DFT results

| Crystal | Space group | System | lab value | Functional | Remark | Result |
|---|---|---|---|---|---|---|
| CsCdCl3 | P63/mmc | on the lattice of FrCdCl3 | CsCdCl3 (hexagonal perovskite, P63/mmc): optical gap 5.13 eV (nanostructure, diffuse reflectance UV-vis) | r2SCAN meta-GGA | - | calculated lowest direct bandgap 4.410 eV |
| Ga2GeSe | I-42d, #122 | - | - | PBEsol+D3(BJ) | - | cell volume per atom 23.0 A^3/atom |
| K2NaRbAg2Bi2 | Pm | - | - | PET-OMat-S (machine-learned potential) | - | isotropic shear modulus μ (Hill approximation) 6.40 GPa; modulus of elasticity (Hill average) 16.78 GPa; maximum zone-centre vibrational frequency of the computational cell 155.9 1/cm; K3RbAg2Bi2–Na3RbAg2Bi2 mixing energy (Pm endmembers as reference) 4.274 meV per atom; Voigt-Reuss-Hill Poisson ratio ν_VRH 0.311; longitudinal sound velocity vl (polycrystalline) 2.230 km/s |
| Ag2CuTaTe4 | P-42m, #111 | pressurized to 3 GPa | - | HSE06 hybrid DFT | - | calculated band-gap energy 1.70 eV |
| Zr5TiSn2 | I4/mmm, #139 | - | - | HSE12s | - | frequency of the lowest Γ-point optical mode (negative values denote imaginary frequencies) 40.01 1/cm |
| Ti4MoAl3 | I4/mmm, #139 | - | - | r2SCAN meta-GGA | - | cell volume per atom 15.9 A^3/atom |
| ZrSi2C3 | Pmm2 | - | - | DFT (PBEsol) | without LO-TO splitting | highest Γ-point phonon frequency 802 1/cm |
| stannite Zn2CuInS4 | I-42m | - | - | r2SCAN meta-GGA | - | cell volume per atom 20.4 A^3/atom |
| MgZn2Te3 | Cmc21 | - | - | SevenNet-l3i5 (machine-learned potential) | - | E_f -0.61 eV per atom |
| Ba2TiS2Te2 | I4/mmm, #139 | - | - | DFT-LDA | - | cell volume per atom 27.4 A^3/atom |
| Zr2HfNbSe8 | C2/m | +2% biaxial strain in the (100) plane, other dimensions held | - | r²SCAN+rVV10 | - | mean nearest-neighbour distance 2.651 Å; shortest Nb–neighbor distance in the first coordination shell 2.630 Å; maximum first-shell Nb–neighbour separation r_max 2.638 Å |
| Sr2Li2CoO2S2 | I4/mmm, #139 | - | - | DFT-LDA | - | net magnetization 0.20 μB per atom |